When tantalum ditelluride in P6_3/mmc, #194 is calculated with LDA (VWN), the theoretical E_gap is 0.00 eV. Measurements on TaTe2 (C2/m) find a band gap of 0 eV (metallic, no gap).
When Ba2TiTaO6 in P4/mmm is calculated with revPBE, the N(E) within ~0.2 eV of E_F is 0.237 states/eV per atom.
When MgSn5O6 in Cm is calculated with DFT-PBEsol, the theoretical E_g (direct) is 1.247 eV.
We ran PBE+D3 on ZnSn3 in P6_3/mmc, #194 (remark: doubtful: the k-mesh, or the interpolation on it, may be too coarse) and found that its N(E) within ~0.2 eV of E_F is 0.472 states/eV per atom.
We ran PBE+D3(BJ) on In6Ga6TeS2Se9 in P31m, #157 and found that its theoretical E_gap is 0.57 eV.
We ran DFT-PBE on NiCu2Zn in P4/mmm, #123 and found that its atomic volume is 12.0 Å³/atom. When it is measured, the volume is 12.01 Å³/atom (diffraction).
When ordered Hf0.375Zr0.625N in P3m1, #156 is calculated with DFT-PBEsol (remark: doubtful: it includes the strain energy of another functional's geometry), the heat of formation is -2.13 eV atom⁻¹.
We ran DFT-PBE on ordered ZrCoSb0.75As0.25 in P-43m, #215 and found that its elastic constant C44 is 67.85 GPa, its Poisson's ratio ν_H in the Hill approximation is 0.263, its polycrystalline longitudinal sound velocity is 5.553 km s⁻¹, its polycrystalline shear wave velocity is 3.151 km s⁻¹ and its Debye characteristic temperature from elastic data is 395.5 K.
When TaWMoN3 in P-6m2, #187 is calculated with DFT-PBE, the N(E) within ~0.4 eV of E_F is 0.441 states/eV per atom.
We ran DFT-PBE on InGa2AlO6 in Cm (-1% biaxial strain in the (010) plane) and found that its E_strain is 2.303 meV per atom and its mean in-plane stress σ_∥ (positive = tensile) is -2.946 GPa.
We ran r²SCAN+D3(BJ) on NbMo3S8 in Pmm2 (-1.2% biaxial strain in the (010) plane) and found that its maximum first-shell bond length around sulfur is 2.440 Å and its out-of-plane strain ε_⊥ for the (010) orientation is 0.413 %.
We ran DFT-PBEsol on Ni3Al4 in Cm and found that its atomic volume is 12.9 Å³/atom.